Simulation summary

MgZnO2 (R3m), +2.4% uniaxial strain along [11-20] by PBE → lowest zone-centre optic mode frequency (negative when imaginary) 115.9 cm⁻¹, direction-averaged optical dielectric constant 3.853
hexagonal LuRu3B2 (P6/mmm) by PBEsol → N(E) within ~0.2 eV of E_F 0.604 states/eV per atom
InScO3 (P63/mmc) by PBE0 → theoretical E_g^dir 4.664 eV
tetragonal Ti4Ru5Ni (P4/mmm), -1.5% biaxial strain parallel to (110) by PET-OMat-S (machine-learned potential) → volume 14 A^3/atom
monoclinic SnGeN2 (P21/c) by PBE → average distance from the Sn site to its 4 nearest neighbors 2.504 angstrom
PtGe (F-43m), at 4 GPa by r²SCAN → volume 21 A^3/atom; vs measured: PtGe (Pnma) at ambient pressure: volume = 16.08 Å³/atom (diffraction)
WMo (Ama2) by r²SCAN → longest W bond length in the first coordination shell 3.099 angstrom
orthorhombic Ti2SiGeO8 (Immm), ε_biax = +1.5% in the (001) plane, all other strains zero by PET-MAD-S 1.6 (machine-learned potential) → strain energy 9.431 meV/atom, average in-plane normal stress (+ tensile, − compressive) 10.20 GPa
GaAlN2 (Cm), -2% biaxial strain in the (010) plane by PBE → volume 11 A^3/atom
TiPdNi2Si4 (Pm) by PBE → N(E) within ~0.2 eV of E_F 0.560 states/eV per atom
orthorhombic MoCr2Si6 (C222), ε_biax = -2.4% in the (001) plane, all other strains zero by PBE → theoretical E_g^dir 0.558 eV
trigonal Cd5In3 (P3m1) by PBEsol → unit-cell edge length a 3.146 angstrom, c 21.10 angstrom, density ρ 8.326 g/cm3, average nearest-neighbor distance 3.097 angstrom
Pb2NbSnO6 (P4/mmm) by RPBE → volume 15 A^3/atom
tetragonal Sr2ZrTiO6 (P4/mmm) by rigid-ion Morse (force field) (remark: without LO-TO splitting) → top zone-centre optical mode 963 cm⁻¹
orthorhombic Ga3PAs2 (Imm2), [001] axis strained uniaxially by -1.5% by PET-OMAD-S (machine-learned potential) (remark: without LO-TO splitting) → top zone-centre optical mode 353 cm⁻¹
tetragonal LiLaNi2F8 (I422) by PBE+U → unit-cell edge length a 5.398 angstrom, c 10.68 angstrom
tetragonal Mn4FeNi5 (P4/mmm) by PET-OMat-S (machine-learned potential) → elastic modulus C44 102.9 GPa
HfZr2TiO8 (I-42m), -1% biaxial strain in the (110) plane by PBE → theoretical E_g^dir 3.596 eV
trigonal InScN2 (P3m1) by PBEsol → ΔE_f -1.0 eV/atom
trigonal SnReS2Se2 (P3m1) by r²SCAN → N(E) within ~0.2 eV of E_F 0.384 states/eV per atom
Ta3NbN4 (Cm) by PET-OMat-S (machine-learned potential) → volume 11 A^3/atom
tetragonal Zr4TaC5 (I4/mmm) by PBE → N(E) within ~0.2 eV of E_F 0.198 states/eV per atom
rhombohedral Ti4WC5 (R-3m), [0001] axis strained uniaxially by +1% by GFN1-xTB (tight binding) → volume 10 A^3/atom
Ba4FeNiO8 (Pc), +1.5% biaxial strain in the (001) plane by PBE → longest Fe bond length in the first coordination shell 1.806 angstrom, lattice strain Δd/d_0 of the (001) planes -1.908 %
trigonal cobalt digermanide (CoGe2) (P-3m1), P = 4 GPa by optB88-vdW → N(E) within ~0.2 eV of E_F 0.621 states/eV per atom, Fermi-surface average of v_F 3.927 10⁵ m/s
ilmenite-type MgSnO3 (R-3) by r²SCAN → electron effective mass m* 0.33 m_e
orthorhombic Pb2HfTiS6 (Pmm2) by PBEsol+U (remark: doubtful: it relaxed to a cell whose proportions differ from the given one's by over 8%) → volume 24 A^3/atom
trigonal GaAl3P2As2 (P3m1) by PBEsol → ΔE_f -0.5 eV/atom
tetragonal potassium tetrafluoromanganate(II) (K2MnF4) (I4/mmm), [110] axis strained uniaxially by -0.75% by PBEsol → unit-cell edge length a 4.168 angstrom, c 13.13 angstrom, density ρ 3.046 g/cm3, average nearest-neighbor distance 2.224 angstrom, distance from manganese to the closest atom in its first coordination shell 2.084 angstrom, longest Mn bond length in the first coordination shell 2.100 angstrom; vs measured: unstrained K2MnF4 (K2NiF4 type, I4/mmm): a = 4.174, c = 13.272 Å, density = 3 g/cm³ (pycnometry)
rhombohedral CaRu2HfO6 (R32) by PBE → volume 11 A^3/atom
orthorhombic CaPbSn2O6 (Amm2) by PBE (remark: doubtful) → directionally averaged hole effective mass (harmonic mean) 1.716 m_e
hexagonal Zr5Sn3 (P63/mcm) by PBEsol → density ρ 7.665 g/cm3, average nearest-neighbor distance 2.885 angstrom, unit-cell edge length a 8.426 angstrom, c 5.724 angstrom, Zr-site bond distance averaged over the first neighbor shell 3.258 angstrom; vs measured: a = 8.461, c = 5.777 Å (hexagonal Mn5Si3-type, powder XRD Rietveld refinement)